Computed values

1. Pt2TiTe2Se4, two-dimensional crystal: r²SCAN (remark: doubtful) mean electron mass 0.67 m_e
2. monoclinic PbGeF4 (No. 4): r²SCAN+rVV10 (remark: doubtful: it relaxed to a cell whose proportions differ from the given one's by over 8%) mean electron mass 0.97 m_e
3. monoclinic TaTiSiGe (No. 8), (0 1 0) facet, slab thickness = 3.6 Å: PBE surface energy 1.71 J/m2
4. monoclinic Hf6C5 (No. 12): PBE density of states within about 0.4 eV of the Fermi level 0.230 states/eV per atom
5. YSc2In3N6 (C2/m): MACE-MPA-0+D3(BJ) (machine-learned potential) energy of formation -0.92 eV/atom
6. trigonal Bi2Mg2Ca (No. 164): HSE06@PBE computed widest gap near the Fermi level 1.169 eV, computed gap between filled and empty levels 1.169 eV
7. Hf2ZrSe6 (P-3m1), P substituting for Se (site 2 of 3), 16.7% P: PBE computed gap between filled and empty levels 0.000 eV
8. monoclinic Ta4HfC5 (No. 12), neutral Hf on the Ta site (HfTa) (site 1 of 2), calculated in a cell of 30 atoms: r²SCAN+D3(BJ) density of states within about 0.4 eV of the Fermi level 0.260 states/eV per atom
9. rhombohedral NbZr3C4 (No. 166), S-on-C substitution (SC) (next to 6 Zr), 1/16 substitution: PBEsol substitution energy -1.03 eV
10. tetragonal NbP (No. 109), neutral P vacancy (VP), 36-atom supercell, Nb-rich conditions: PBE (remark: doubtful) defect formation energy 1.93 eV
11. monoclinic AlInN2 (No. 8), (0 1 0) facet, slab thickness = 8.3 Å: PBEsol ionization energy 5.41 eV
12. loellingite FeAs2: LDA volume 14.4 Å³/atom; vs measured: volume 15.24 Å³/atom (diffraction)
13. M'-TaYO4: HSE06@PBE computed band gap 5.93 eV; vs measured: optical gap 5.1 eV (at an unstated temperature, from absorption and luminescence, on a powder)
14. Pb3GeSSe2Te, two-dimensional crystal: HSE06@PBE computed band gap 1.54 eV
15. monoclinic Zr2HfSi3O12 (No. 3): revPBE hole mass (harmonic mean over directions) 2.442 m_e
16. rhombohedral TiZrN2 (No. 166): RPBE density of states within about 0.4 eV of the Fermi level 0.381 states/eV per atom
17. cristobalite-type BPO4: r²SCAN+rVV10 computed widest gap near the Fermi level 8.172 eV, computed gap between filled and empty levels 8.172 eV
18. scotlandite (PbSO3): HSE06@PBE computed band gap 4.42 eV
19. layered MnLi2O3 (No. 12), neutral Li vacancy (VLi) (site 1 of 3), calculated in a cell of 36 atoms: LDA (remark: doubtful) net spin moment of the cell 0.001 μB, largest spin moment on one atom 2.390 μB
20. orthorhombic Au2K2GeSe4 (No. 70), (0 1 0) facet, slab thickness = 14.0 Å: PBE ionization energy 5.16 eV
21. rhombohedral BiSbTe3 (No. 160), two-dimensional crystal, number of layers: 3: r²SCAN+D3(BJ) (remark: doubtful) electron affinity 4.40 eV
22. monoclinic SiO2 (No. 4), (1 0 0) facet, slab thickness = 4.4 Å: PBE ionization energy 8.33 eV; vs measured: SiO2 (amorphous): ionisation energy 9.4 eV
23. orthorhombic SnWS4 (No. 74): r²SCAN energy of formation -0.52 eV/atom
24. monoclinic Mo2W2S5Te3 (No. 8): PET-OMat-S+D3(BJ) (machine-learned potential) shear modulus (Hill average) 26.27 GPa, Young's modulus (Hill average) 66.39 GPa, Poisson's ratio (Hill average) 0.264
25. monoclinic Ga6In6P9Sb2As (No. 6): HSEsol (remark: doubtful: it includes the strain energy of another functional's geometry) energy of mixing from In2Ga2P3As and In2Ga2P3Sb in the Pmm2 structure 1.889 meV/atom
26. orthorhombic WNbTaC3 (No. 44), (0 1 0) facet, slab thickness = 6.7 Å: WC computed band gap 0.00 eV
27. HfTi5N6 (P2/m): GFN1-xTB (tight binding) shear modulus (Hill average) 108.6 GPa, Young's modulus (Hill average) 280.1 GPa, Poisson's ratio (Hill average) 0.290
28. tetragonal Be2CaGe2 (No. 129): PBE+D3 computed band gap 0.00 eV
29. SnZrSe4, two-dimensional crystal: r²SCAN ionization energy 6.23 eV
30. wurtzite InN (P63mc), neutral N vacancy, 36-atom cell, N-rich: WC (remark: doubtful: it includes the strain energy of another functional's geometry) defect formation energy 1.74 eV
31. monoclinic Ga2In2As2SbP (No. 6): PBEsol0 computed band gap 0.43 eV
32. monoclinic SnGe2Sb2Te6 (No. 8): LDA density of states within about 0.4 eV of the Fermi level 0.216 states/eV per atom